Crystal; Symmetry; Method; Mean atomic volume [Å3/atom]; measured
NaPaF6; P4_2/m; r2SCAN; 14.1; -
SnMoO5; P-1; r2SCAN; 11.9; -
BaCS3; Pna21; r²SCAN+rVV10; 23.0; -
Eu2NiRhI; P-6m2; r²SCAN+rVV10; 25.8; -
BaI2·H2O; Pnma; r2SCAN; 25.4; -
CaMgSi2O6; P1; r2SCAN; 11.9; CaMgSi2O6 (C2/c): volume 10.93 Å³/atom (10 K, diffraction)
chalcopyrite ZnSiAs2; -; HSE06; 21.7; -
SrNb2O3(PO4)2; R32; r2SCAN; 13.1; -
Sr2SeCl2; P-3m1; r²SCAN+rVV10; 29.0; -
Ba2CaH6; I4/mmm; r2SCAN; 16.8; -
half-Heusler TiPdGe; -; r2SCAN; 17.3; TiPdGe (P-62m): volume 15.52 Å³/atom (293 K, diffraction)
Sr2Pd2Al; Fdd2; r2SCAN; 24.7; volume 24.52 Å³/atom (293 K, diffraction)
AlOF; Pmmn; r²SCAN+rVV10; 9.7; -
Er2MgCu2; P4/mbm; r2SCAN; 20.7; -
Au3I2Br; Cmme; r²SCAN+rVV10; 30.4; -
CoAuO2; R-3m; r2SCAN; 10.9; -
Ba(BrO3)2; C2/c; r2SCAN; 18.2; volume 17.99 Å³/atom (diffraction)
CuZnP; Pnma; r2SCAN; 14.2; -
La3Au4Ge4; P-4m2; r2SCAN; 22.7; -
CaLuAg2; Fm-3m; r2SCAN; 23.2; -
Tl2AlTeI3; P-1; r²SCAN+rVV10; 39.6; -
Cs3As2Cl9; P-3m1; r²SCAN+rVV10; 29.5; -
Na3ZnGaO4; Pc; r2SCAN; 14.0; -
CaFe2O4-type BaGd2O4; -; r2SCAN; 16.1; -
AuGaO2; R-3m; r²SCAN+rVV10; 11.9; -
Y2Ni2Pb; Cmmm; r²SCAN+rVV10; 20.5; -
Ga2Ti2V2N3; P-3m1; r2SCAN; 11.3; -
ZrNiGa; P-62m; r2SCAN; 15.6; -
Ni6InSb; P-6m2; r2SCAN; 12.5; -
MgCuAl2; Cmcm; PBEsol; 16.2; volume 16.55 Å³/atom (diffraction)
Pa2C2BrCl; P4mm; BEEF-vdW; 22.1; -
Rh3TlB2; R3m; r²SCAN+rVV10; 13.3; -